Simulation summary

At the DFT (PBEsol) level, a film, in (010) orientation, of Cu2Al3 intermetallic (thickness ≈ 9 Å, indexed as {331} in the underlying cubic cell, In substituted for the outermost Al) shows a work function of 4.04 eV.
At the DFT (PBE) level, the (11-20) surface plane of InAlNSb in P3m1, trigonal (thickness t = 5.9 Å) (remark: doubtful) shows a work function of 4.76 eV.
According to DFT (PBEsol), a substitutional lithium impurity at the sodium site in sodium molybdate (Na2MoO4) in I41/amd, tetragonal (substituted fraction x = 1/8) has a substitutional energy of -0.13 eV.
According to DFT (r2SCAN), a neutral phosphorus vacancy defect (site 3 of 3) in TaNb3AsP3 in Cm, monoclinic (24-atom supercell) has an electronic density of states near the Fermi level (within about 0.4 eV) of 0.361 states/eV per atom.
According to HSE06@PBE, α-quartz SiO2 in P3221 has a computed VBM–CBM gap of 7.53 eV. Measurements on it find a band gap of 9.3 eV (quartz, single crystal, 298 K, indirect).
According to DFT-LDA, As substituting for Ge (3-fold site) in SnSi2CGe2 in P3m1 (under -2% of biaxial strain in the (0001) plane (on the ordered crystal's own axes), 1 in 8) (remark: doubtful: it includes the strain energy of another functional's geometry) has a substitutional energy of 0.32 eV.
According to DFT (PBEsol), the (001) surface plane of rock-salt lead(II) telluride (thickness t = 9.7 Å) has a computed minimum direct band gap of 0.739 eV. Measurements on bulk PbTe (rocksalt, Fm-3m) find a smallest direct gap of 0.32 eV (300 K).
According to r2SCAN+rVV10, a 2D sheet of CdI2-type hafnium diselenide (4-layer stack) has a CBM depth below vacuum of 5.12 eV.
According to revPBE, Pb2SSe in R-3m has a computed width of the largest electronic gap close to E_F of 0.417 eV and a computed gap between the highest occupied and lowest unoccupied levels of 0.417 eV. Experimentally, PbS0.5Se0.5 (alloy, Fm-3m) has a band gap of 0.33 eV (300 K).
At the DFT-LDA level, InGa3As4 (indium gallium arsenide) in P-4m2, tetragonal shows a cell length a of 4.048 Å and a c-axis lattice parameter of 11.46 Å.
According to PW91, a neutral scandium vacancy defect in ScCuS2 (scandium copper sulfide) in P3m1, trigonal (36-site supercell, all Δμ = 0 relative to the elemental phases) (remark: doubtful: it includes the strain energy of another functional's geometry) has an E_f of 6.16 eV.
At the DFT-LDA level, ZrTiS6 (zirconium titanium sulfide) in Pm, monoclinic shows a bulk modulus of 49 GPa.
According to HSE03, a 2D sheet of gallium(II) sulfide (GaS) (at an in-plane biaxial strain of +1.2%) has a CBM depth below vacuum of 3.81 eV.
At the PET-OMat-S (machine-learned potential) level, a 2D sheet of PdTa2Se5 (palladium tantalum selenide) in Cmcm, orthorhombic (thickness 1 layer) (remark: doubtful: it includes the strain energy of another functional's geometry) shows an E_form of -0.71 eV/atom.
According to LAK, high-temperature tetragonal niobium oxide phosphate has an E_form of -2.82 eV/atom.
According to DFT (PBEsol), a neutral barium vacancy defect in Ba2ZrHfO6 (barium zirconium hafnium oxide) in P4/mmm, tetragonal (30-atom supercell) has a mean outward displacement of first-shell atoms from the defect site of 0.091 Å and a largest host-atom relaxation distance of 0.120 Å.